Computed values

With r²SCAN+rVV10, we obtain for PbCeAg2Cl8 (P2/m) an energy above the ground-state hull of 53 meV atom⁻¹, an atomization energy per atom of 3.52 eV/atom, a mass density of 4.28 g cm⁻³ and a heat of formation with spin-orbit effects included of -1.476 eV/atom. Calculations on Ir2Zr2SbAs (Pm, monoclinic) with r²SCAN yield an average volume per atom of 20.2 Å3/atom. With r²SCAN+rVV10, we obtain for Ba3AlSb3 (Cmce) an energy above the ground-state hull of 0.0 meV atom⁻¹, an atomization energy per atom of 3.82 eV/atom, a mass density of 4.96 g cm⁻³ and a heat of formation with spin-orbit effects included of -1.137 eV/atom. When it is measured, the density is 4.998 g/cm³ (orthorhombic, calculated from the unit cell, X-ray diffraction). Calculations on RuCo2La6 (C2/m, monoclinic) with r²SCAN yield a L* of 80, a CIELAB a* (+ red, − green) of 0.00, a yellowness (b*) of -1 and a CIELAB chroma of 1. With r²SCAN, we obtain for SnGa6Cu6 (Immm, orthorhombic) a ⟨V_Bader⟩(Cu) of 12.9 Å³, a ⟨V_Bader⟩(Ga) of 15.2 Å³ and a ⟨V_Bader⟩(Sn) of 21.1 Å³. With r²SCAN, we obtain for cristobalite SiO2 (P4_12_12, tetragonal) a Si 3p orbital occupancy per atom of 0.9, a silicon 3p band centre (filled states only, valence band top at zero) of -4.64 eV, an O 2p orbital occupancy per atom of 5.2 and an oxygen 2p band centre (filled states only, valence band top at zero) of -2.76 eV. Calculations on NiSc2Si2 (C2/m, monoclinic) with r²SCAN (remark: metallic, and in good metals electrons carry most of the heat) yield a B/G of 1.63, a longitudinal sound velocity vL of 7.33 km/s, a vt of 4.26 km/s, an average sound velocity of 4.73 km/s, a ΘD of 558 K and a lower limit of lattice thermal conductivity of 1.4 W/mK. With r²SCAN, we obtain for TaCr2B6 (P6/mmm) an optical absorption per unit volume of a small spherical particle in water between 400 and 700 nm of 15 μm²/μm³ and an optical absorption per unit volume of a small spherical particle in water between 700 and 1350 nm of 3.6 μm²/μm³. Calculations on C16H16N2O5Zn (P-1, triclinic) with r²SCAN+rVV10 yield an electron effective mass of 34.00 m_0. With r²SCAN, we obtain for V5Se4 (C2/m, monoclinic) an elastic stiffness C44 of 43.7 GPa, an elastic stiffness C55 of 25.3 GPa, an elastic stiffness C66 of 40.9 GPa, an elastic stiffness C15 of -4.1 GPa, an elastic stiffness C25 of 1.3 GPa and an elastic stiffness C35 of 16.3 GPa. With r²SCAN, we obtain for TcKCsF6 (P-31c, trigonal) a minimum Tc–F interatomic distance of 1.95 Å, a minimum K–F interatomic distance of 2.64 Å and a minimum Cs–F interatomic distance of 3.01 Å. Calculations on HfMgF6 (Fm-3m, cubic) with r²SCAN shifted to the HSE06 gap yield a direct optical absorption onset E_onset at 10 μm⁻¹ of 10.10 eV, a direct contribution to the absorption coefficient at 589 nm of 0.00 per μm and an ideal solar cell efficiency for a 0.5 μm thick absorber with direct absorption only of 0.0 %. Calculations on PdCaSi (Imm2, orthorhombic) with r²SCAN yield a minimum Pd–Si interatomic distance of 2.52 Å, a minimum Ca–Pd interatomic distance of 2.98 Å and a minimum Ca–Si interatomic distance of 2.98 Å. Calculations on V2Al2O7 (C2/c, monoclinic) with r²SCAN+U yield a minimum V–O interatomic distance of 1.71 Å and a minimum Al–O interatomic distance of 1.77 Å. Calculations on Sc2Zr3Rh2 (C2/m) with r²SCAN yield an optical absorption per unit volume of a small spherical particle in water between 400 and 700 nm of 16 μm²/μm³ and an optical absorption per unit volume of a small spherical particle in water between 700 and 1350 nm of 4.8 μm²/μm³. With r²SCAN, we obtain for PdHf4 (I4/mmm, tetragonal) a N(EF) including spin-orbit coupling of 0.89 per eV per atom. Calculations on IrRuLa2Ge4 (Amm2, orthorhombic) with r²SCAN yield a ⟨V_Bader⟩(La) of 22.0 Å³, a ⟨V_Bader⟩(Ru) of 20.1 Å³, a ⟨V_Bader⟩(Ir) of 23.1 Å³ and a ⟨V_Bader⟩(Ge) of 19.9 Å³. With r²SCAN+U, we obtain for CoF2 (Pbcn, orthorhombic) a maximum spin moment within an atomic sphere of 2.64 μB, an average spin splitting within 1 eV below the valence band maximum of 0.021 eV, a mean spin-splitting energy over the first 1 eV of the unoccupied bands of 0.010 eV and a stabilization energy of the best altermagnetic state over the best competing magnetic state of 3.8 meV per magnetic atom. In experiments on CoF2 (rutile, P42/mnm), the ordered moment is 2.57 μB (powder, for Co, neutron diffraction). Calculations on CrMoW (Amm2, orthorhombic) with r²SCAN yield an average volume per atom of 14.4 Å3/atom. Calculations on PuNa2O2Cl4 (C2/m, monoclinic) with r²SCAN yield a mh* (∥ b) of 1.2 m_0, a m* of holes at 10° from the normal to (100) of 5.7 m_0 and a mh at 10° to [001] of 12 m_0. With r²SCAN, we obtain for Zn12La (I4/mmm, tetragonal) a worst-axis ρ0λ of 21.3 ×10⁻¹⁶ Ω m². Calculations on Rh4ScCa2As3 (P-4m2, tetragonal) with r²SCAN yield an unscreened plasma energy of the conduction electrons of 2.70 eV, a minimum Drude plasma frequency over polarization directions of 2.57 eV, a ħω of the lowest plasmon of 15.04 eV, a fraction of incident sunlight absorbed by an opaque specimen of 50 %, a visible transmittance T_vis at a film thickness of 10 nm of 32 % and a spectral extent of optical hyperbolicity of 0.00 eV. Calculations on Lu6Zn23 (Fm-3m) with r²SCAN yield an average volume per atom of 16.4 Å3/atom. Calculations on C24H24Cl2CuN8O10 (P-1, triclinic) with r²SCAN+rVV10 yield an average Cu Bader charge of 1.19 e, an average C Bader charge of 0.33 e, an average O Bader charge of -1.08 e, an average N Bader charge of -1.03 e, an average H Bader charge of 0.14 e and an average Cl Bader charge of 3.31 e. With r²SCAN, we obtain for V3S5 (P1) an electron effective mass of 3.80 m_0. Calculations on ZnPtPd6 (Fm-3m, cubic) with r²SCAN yield an average Pd Bader charge of -0.06 e, an average Pt Bader charge of -0.25 e and an average Zn Bader charge of 0.62 e. With HSE, we obtain for VNaRb2OF5 (I4mm, tetragonal) a calculated lowest direct bandgap of 4.18 eV. With r²SCAN+rVV10 shifted to the HSE06 gap, we obtain for Sr2Ba3Sb3 (P6_3/mcm, hexagonal) a n⊥c (λ = 589 nm) of 4.04 and a refractive index n in the crystallographic c direction at λ = 589 nm of 3.65. Calculations on Na2LiBO3 (C2) with r²SCAN yield a minimum B–O interatomic distance of 1.37 Å, a minimum Li–O interatomic distance of 1.86 Å and a minimum Na–O interatomic distance of 2.21 Å. Calculations on Fe4ZnCu3O12 (Im-3, cubic) with r²SCAN+U yield a shear modulus of 74.9 GPa, a Young modulus of 200 GPa, a Poisson coefficient of 0.34, a mass density of 5.72 g cm⁻³, an inverse volume compressibility of 204 GPa and an elastic anisotropy (universal index) of 0.00. With r²SCAN+U, we obtain for CrMgY2O6 (P-1, triclinic) an energy separation to the next valence band of the same spin of 0.02 eV. With r²SCAN, we obtain for SnFeSc2C (P4/mmm, tetragonal) a worst-axis ρ0λ of 31.7 ×10⁻¹⁶ Ω m².